Simulation summary

| Formula | Symmetry | Method | Cell volume per atom [Å³/atom] | expt. |
|---|---|---|---|---|
| K2PbUO6 | Fm-3m | r2SCAN meta-GGA | 15 | - |
| La3Y3Au4 | No. 38 | r2SCAN meta-GGA | 28 | - |
| Mo3C2 | No. 167 | r2SCAN meta-GGA | 12 | - |
| Zr6ZnN | No. 2 | r2SCAN meta-GGA | 20 | - |
| NaLaTc2O8 | No. 82 | r2SCAN meta-GGA | 14 | - |
| CuPdF4 | No. 7 | r2SCAN meta-GGA | 13 | - |
| Rb3PbNp2O9 | No. 164 | r2SCAN meta-GGA | 16 | - |
| Ti3Fe2Pd | No. 123 | r2SCAN meta-GGA | 14 | - |
| Na2DyBiSe4 | No. 10 | r2SCAN+rVV10 | 26 | - |
| MnNp2Cl8 | No. 12 | r2SCAN+U+rVV10 | 26 | - |
| Ag3SeO3F3 | No. 146 | r2SCAN meta-GGA | 13 | - |
| NaCaPO4 | No. 63 | r2SCAN meta-GGA | 13 | NaCaPO4 (Pna21): volume 12.04 Å³/atom (diffraction) |
| Na6PtF12 | No. 2 | r2SCAN meta-GGA | 14 | - |
| ZnPuF5 | No. 15 | r2SCAN+U | 16 | - |
| BaAg2Zn3 | No. 191 | r2SCAN meta-GGA | 21 | - |
| ScTa4B6 | Cmmm | r2SCAN meta-GGA | 11 | - |
| V4Mo5Cr | No. 123 | r2SCAN meta-GGA | 14 | - |
| HfPt5Zn4 | No. 123 | r2SCAN meta-GGA | 15 | - |
| HfRhIrAl | No. 119 | r2SCAN meta-GGA | 15 | - |
| Fe4Ni3 | No. 191 | r2SCAN meta-GGA | 12 | - |
| Sr3CaN2I2 | No. 8 | r2SCAN+rVV10 | 26 | - |
| Bi-2234 (Sr2Ca3Bi2Cu4O12) | - | r2SCAN meta-GGA | 14 | - |
| Tutton salt Tl2Mg(SO4)2·6H2O | - | r2SCAN meta-GGA | 11 | - |
| Ca2ZrNi9 | R-3m | r2SCAN meta-GGA | 14 | - |
| RbLiLaBr5 | No. 15 | r2SCAN+rVV10 | 36 | - |
| NiZnSb | F-43m | r2SCAN meta-GGA | 17 | - |
| Rb3CeNp2S6 | No. 12 | r2SCAN+rVV10 | 29 | - |
| Ta2Te | No. 12 | r2SCAN meta-GGA | 21 | - |
| Mg7InSn2 | No. 139 | r2SCAN meta-GGA | 24 | - |
| Sr2TaVO6 | P21/c | r2SCAN+U | 12 | - |
| Pd2Au2In | No. 12 | r2SCAN meta-GGA | 17 | - |
| NbSe2 | No. 166 | r2SCAN+rVV10 | 23 | NbSe2 (P-6m2): volume 21.56 Å³/atom (diffraction) |